First-principles data

Mo [Im-3m]; PBEsol; electronic DOS in a window of about ±0.2 eV centered on the Fermi energy 0.613 states/eV per atom; average v_F 8.071 10⁵ m/s; Drude ħω_p (rms average over x, y and z) 8.853 eV; direction-averaged ρλ 5.845 10⁻¹⁶ Ω m²; vs experiment: plasma energy = 7.46 eV (by Drude fit to optical constants); Mo (Im-3m): product of resistivity and mean free path = 6.2 10⁻¹⁶ Ω m² (film, 295 K, by Fuchs' model, Fuchs-Sondheimer fit of resistivity against thickness)
rock salt ScS [No. 225], at 5 GPa; PBEsol; electronic DOS in a window of about ±0.2 eV centered on the Fermi energy 0.475 states/eV per atom; average v_F 7.859 10⁵ m/s; Voigt–Reuss–Hill shear modulus 66.95 GPa; isotropic Young's modulus in the Voigt–Reuss–Hill (VRH) scheme 171.8 GPa; C11 327.4 GPa; C12 33.93 GPa
BP [No. 225]; GFN1-xTB (tight binding); electronic DOS in a window of about ±0.2 eV centered on the Fermi energy 0.385 states/eV per atom; average v_F 11.15 10⁵ m/s; energy relative to wurtzite 938.9 meV atom⁻¹
fluorite-type PtAl2 [Fm-3m], +1.6% biaxial strain in the (110) plane; WC; electronic DOS in a window of about ±0.2 eV centered on the Fermi energy 0.395 states/eV per atom; average v_F 9.789 10⁵ m/s